DFT results

Ag$_{2}$CuAl$_{2}$ (C2/m) / DFT (PBEsol) / volume: 14.9 Å³/atom
Zr$_{2}$PdS$_{6}$ (P$\bar{1}$) / r2SCAN+D3(BJ) / volume: 20.5 Å³/atom
Ba$_{2}$MgS$_{2}$Br$_{2}$ (I4/mmm), +2.4% biaxial strain in the (001) plane / MS-PBEl / volume: 31.3 Å³/atom
Ta$_{2}$Al$_{3}$ (I4/mmm) / MACE-MPA-0 (machine-learned potential) / volume: 16.5 Å³/atom
Cr$_{3}$Ir (Pm$\bar{3}$n), at 10 GPa / DFT-LDA / volume: 11.5 Å³/atom; vs measured: Cr3Ir (Pm-3n) at ambient pressure: volume = 12.71 Å³/atom (diffraction)
ZrNi2Ge (P63/mmc) / DFT (PBEsol) / volume: 14.0 Å³/atom
SrZn$_{7}$O$_{8}$ (P3m1) / DFT (PBEsol) / volume: 12.7 Å³/atom
CaMgO$_{4}$ (P2$_{1}$/c) / r2SCAN meta-GGA / volume: 11.1 Å³/atom
Ba$_{2}$Sc$_{2}$O$_{5}$ (P4/mmm), at 3 GPa / r2SCAN meta-GGA / volume: 15.4 Å³/atom
SrMgSi (Pnma), -2% uniaxial strain along [100] / PET-MAD-S 1.6 (machine-learned potential) / volume: 25.1 Å³/atom
Ba2Pb4HfO8 (I4/mmm), at 3 GPa / r2SCAN meta-GGA / volume: 18.3 Å³/atom
SrVMnP$_{2}$ (I$\bar{4}$m2) / rVV10 (remark: doubtful) / volume: 18.5 Å³/atom
InAl4P4Sb (R3m) / r2SCAN-L / volume: 23.0 Å³/atom
Ge$_{4}$S$_{3}$Te (Amm2) / PET-MAD-S 1.6 (machine-learned potential) / volume: 22.6 Å³/atom
Ga$_{3}$Al$_{2}$P$_{4}$As (R3m), +1.5% biaxial strain in the (0001) plane / TPSS / volume: 21.6 Å³/atom
Ba$_{2}$PtO$_{2}$F$_{2}$ (I4/mmm) / r2SCAN meta-GGA / volume: 17.4 Å³/atom